DFT results

1. Cu7Ni5 (Cmmm): HSE12s (remark: doubtful) mean atomic volume 12.3 A^3/atom
2. TaTiPt2 (P4/mmm): TM mean atomic volume 16.1 A^3/atom
3. GaCoRuTa (F-43m), +2% biaxial strain in the (111) plane: r2SCAN mean atomic volume 14.3 A^3/atom
4. Mg2Pt4B (Cmmm), at 6 GPa: PET-OMAD-S (machine-learned potential) mean atomic volume 14.2 A^3/atom
5. ordered Zr1.5Ti0.5InC (P3m1): PBEsol mean atomic volume 17.1 A^3/atom
6. Fe2Ni9Si (P4/mmm): rVV10 mean atomic volume 11.2 A^3/atom
7. Al6Zn6ScY2 (Fmmm), +2.4% uniaxial strain along [001]: HSE06 mean atomic volume 18.4 A^3/atom
8. monoclinic AgO: r2SCAN mean atomic volume 13.5 A^3/atom; vs experiment: volume = 13.33 Å³/atom (diffraction)
9. GeN (Pnnm): WC mean atomic volume 14.8 A^3/atom
10. Re7V (P4/mmm): r2SCAN mean atomic volume 14.6 A^3/atom
11. SnInAg2 (P2_1/m): MACE-MPA-0 (machine-learned potential) (remark: doubtful: it relaxed to a cell whose proportions differ from the given one's by over 8%) mean atomic volume 22.1 A^3/atom
12. Al6Se5S (P3m1), at 0.5 GPa: r²SCAN+D3(BJ) mean atomic volume 23.9 A^3/atom
13. ordered Mg0.5Zn0.5MoN2 (P-3m1), -3.6% uniaxial strain along [0001]: r2SCAN mean atomic volume 9.6 A^3/atom
14. tetragonal GaAgS2, -1.6% biaxial strain in the (100) plane: HSE06 mean atomic volume 21.4 A^3/atom; vs experiment: unstrained GaAgS2 (I-42d): volume = 21.15 Å³/atom (diffraction)
15. PbAg8 (I4/mmm): LDA mean atomic volume 17.1 A^3/atom
16. CoZn2Ge (P63/mmc): MACE-MPA-0 (machine-learned potential) mean atomic volume 14.1 A^3/atom
17. MgCa2O3 (Immm): MACE-MPA-0 (machine-learned potential) mean atomic volume 12.7 A^3/atom
18. C6H8N2O2 (P21/c), at 6 GPa: rVV10 mean atomic volume 7.0 A^3/atom; vs experiment: C6H8N2O2 (P21/c) at ambient pressure: volume = 9.13 Å³/atom (100 K, diffraction)
19. ScPd2Sb (Immm): PET-OMat-S (machine-learned potential) mean atomic volume 18.1 A^3/atom
20. BaSiOSe2 (P2_12_12_1): SevenNet-0 (machine-learned potential) mean atomic volume 26.6 A^3/atom
21. SrCu2O4 (I41/a): SCAN+rVV10 mean atomic volume 11.9 A^3/atom
22. Xe (Im-3m): r²SCAN+D3(BJ) mean atomic volume 62.8 A^3/atom
23. V5Ge (Cmmm), -0.75% biaxial strain in the (100) plane: r2SCAN mean atomic volume 13.3 A^3/atom
24. Ga2Au2Ce (I4/mmm): PET-OMat-S (machine-learned potential) mean atomic volume 21.2 A^3/atom
25. MgCdS2 (P4/mmm), at 12 GPa: BLYP mean atomic volume 17.9 A^3/atom
26. SrAg2Sn2 (P4/nmm): OFR2 mean atomic volume 24.8 A^3/atom; vs experiment: SrAg2Sn2 (I4/mmm): volume = 25.58 Å³/atom (diffraction)
27. LaAgSeSO8 (P3m1): PET-MAD-S 1.6 (machine-learned potential) mean atomic volume 15.8 A^3/atom
28. Ta2Se3 (P2_1/m): PET-OMAD-S (machine-learned potential) mean atomic volume 19.4 A^3/atom
29. Nb2Ta2C5 (Cm): PET-OMat-S (machine-learned potential) mean atomic volume 12.2 A^3/atom
30. Ru2PbS6 (P-31m), at 6 GPa: HSE06 mean atomic volume 17.5 A^3/atom
31. BeHgZn2Te4 (R3m): PBEsol mean atomic volume 28.0 A^3/atom
32. ZnBaS2O8 (P-3): PBEsol mean atomic volume 13.2 A^3/atom